Sb2Sc2Se3Te3 (R3m); HSE06+D3; lattice parameter along the a axis 4.040 Å; cell parameter along the c axis 58.64 Å; ρ_calc 5.729 g cm⁻³; nearest-neighbor distance averaged over all atoms 2.826 Å; shortest center-to-vertex distance in the Se coordination polyhedron 2.671 Å; longest Se–neighbour distance in the first coordination sphere 3.090 Å
FeNbO3 (R-3c); PET-OMat-S (machine-learned potential) (remark: without LO-TO splitting); highest optical phonon frequency at Γ 613 1/cm
Cu2CoCl4 (I-42m); PBEsol+SOC; maximum spin magnetic moment on a single atom 2.314 Bohr magnetons; largest orbital moment magnitude on any atom 0.178 Bohr magnetons
CrAu5 (Cmmm); DFT (r2SCAN); D(E) averaged from about 0.2 eV below to about 0.2 eV above EF 0.306 states/eV per atom; spin polarisation of the electronic states near the Fermi level -4.63 %; maximum spin magnetic moment on a single atom 3.914 Bohr magnetons
Nb2CoAl3 (Cmmm); PBEsol+DMFT; highest long-lived on-site d-electron moment in the paramagnetic (PM) phase 0.624 Bohr magnetons; max. d-shell μ_inst 1.728 Bohr magnetons; mass enhancement factor 1.641
tetragonal SrHfO3 (I4/mcm), -0.75% uniaxial strain along [110]; SCAN+rVV10 (remark: doubtful); reciprocal of the direction-averaged inverse hole effective mass 2.234 m_e
Pb3Sn2SeTe4 (Cm); PET-OMat-S (machine-learned potential) (remark: without LO-TO splitting); highest optical phonon frequency at Γ 140 1/cm
NiPtAgCuAl4 (Pmm2); SevenNet-l3i5 (machine-learned potential); heat of formation -0.4 eV/atom
Lu2Mo2C3 (C2/m), (001) plane strained biaxially by -0.75%; DFT (r2SCAN); calculated Eg 0.0 eV
Cu2ZnSiS4 (Pc), -0.5% uniaxial strain along [100]; hybrid DFT (HSE06); volume per atom 18 Å^3/atom; vs expt.: unstrained Cu2ZnSiS4 (Pmn21): volume = 18.26 Å³/atom (296 K, diffraction)
In4GaP4Bi (R3m); DFT (r2SCAN); ρ_calc 5.331 g cm⁻³; nearest-neighbor distance averaged over all atoms 2.532 Å; lattice parameter along the a axis 4.234 Å; cell parameter along the c axis 51.87 Å; average nearest-neighbor distance at the 4-coordinate P site 2.562 Å
Co5Cu (P2/m), (010) plane strained biaxially by +3%; PET-OMat-S (machine-learned potential); E(ε) − E(0) 20.44 meV per atom; average in-plane normal stress (+ tensile, − compressive) 9.557 GPa